Calculated properties

LDA predicts that Tl$_{4}$MoS$_{4}$ (space group P$\bar{4}$3m) has a density of states within about 0.2 eV of the Fermi level of 0.563 states/eV per atom.
MS1 gives AuAg$_{2}$Sn$_{3}$ (space group P6$_{3}$/mmc) (lattice fixed to that of AuCu$_{2}$Sn$_{3}$) a density of states within about 0.4 eV of the Fermi level of 0.300 states/eV per atom.
mBEEF gives CdSc$_{4}$Sb$_{4}$Se (space group R3m) (lattice fixed to that of CdAl$_{4}$Sb$_{4}$Se) a hole mass (harmonic mean over directions) of 1.637 m_e.
r²SCAN predicts that Mo5Rh3Ni2 (space group Cm) (at 10 GPa) has a lattice constant a of 9.936 Å, a lattice constant b of 2.656 Å, a lattice constant c of 10.25 Å, a density of 11.15 g/cm³, a mean distance to the nearest neighbour of 2.577 Å and a mean distance from the Rh site to its 12 nearest neighbours of 2.672 Å.
r²SCAN gives WCoGe (space group Pnma) a density of 13.21 g/cm³, a mean distance to the nearest neighbour of 2.396 Å, a lattice constant a of 6.186 Å, a lattice constant b of 3.625 Å, a lattice constant c of 7.071 Å and a mean distance from the W site to its 8 nearest neighbours of 2.684 Å.
rVV10 predicts that C$_{2}$H$_{7}$N$_{3}$O$_{2}$ (space group P$\bar{1}$) (under an applied pressure of 3 GPa) has a volume of 7.1 Å³/atom. Experimentally, C2H7N3O2 (P-1) at ambient pressure has a volume of 7.98 Å³/atom (293 K, diffraction).
TM gives niobium subcarbide (space group P$\bar{3}$m1) (biaxially strained by +1.5% in the (10$\bar{1}$0) plane) a volume of 14.2 Å³/atom.
HSE06 gives MgAg2ZrSe4 (space group I-4) (+1.2% biaxial strain in the (001) plane) a volume of 27.9 Å³/atom.